We ran PBEsol+SOC on MnWB (space group P4/mbm) (on the lattice of MoWB) and found that its density of states N(E) averaged over approximately E$_F$ ± 0.4 eV is 0.765 states/eV per atom, its maximum spin magnetic moment on a single atom is 1.665 μB and its largest orbital moment magnitude on any atom is 0.054 μB. We ran rev-vdW-DF2 on Ge$_3$Si$_5$C$_8$ (space group P3m1) and found that its density of states N(E) averaged over approximately E$_F$ ± 0.4 eV is 0.212 states/eV per atom. When intermetallic La$_2$FeSn (space group Pnma) is calculated with r2SCAN, the density of states N(E) averaged over approximately E$_F$ ± 0.4 eV is 0.967 states/eV per atom. We ran PBEsol on Ti$_3$VAl$_2$N$_2$ (titanium vanadium aluminum nitride) (space group P$\bar{3}$m1) (P$\bar{3}$m1-ordered, unlike-pair fraction 17%) and found that its density of states N(E) averaged over approximately E$_F$ ± 0.4 eV is 0.496 states/eV per atom and its total-energy difference E − E(ordered P3m1) is 0.108 meV per atom. In experiments on unstrained MnB2 (P6/mmm), the ordered moment is 2.6 μB (powder, for Mn, neutron diffraction). When manganese diboride (MnB$_2$) (space group P6/mmm) (+2.4% uniaxial strain parallel to [0001]) is calculated with HSE06, the density of states N(E) averaged over approximately E$_F$ ± 0.4 eV is 0.065 states/eV per atom and the maximum spin magnetic moment on a single atom is 3.330 μB. We ran rVV10 on HfNbS$_4$ (hafnium niobium sulfide) (space group P$\bar{3}$m1) (+1.6% uniaxial strain parallel to [1$\bar{1}$00]) and found that its density of states N(E) averaged over approximately E$_F$ ± 0.4 eV is 0.386 states/eV per atom, its strain energy E$_s$ is 2.193 meV per atom and its stress along the uniaxial loading direction (positive for tension) is 2.053 GPa. We ran vdW-DF-cx on intermetallic Sc$_3$IrRhPb (space group I4/mmm) (I4/mmm-ordered, unlike-pair fraction 100%) and found that its density of states N(E) averaged over approximately E$_F$ ± 0.4 eV is 0.580 states/eV per atom. We ran LDA (VWN) on intermetallic Hf$_4$MoGa (space group P4/mcc) and found that its density of states N(E) averaged over approximately E$_F$ ± 0.4 eV is 0.978 states/eV per atom.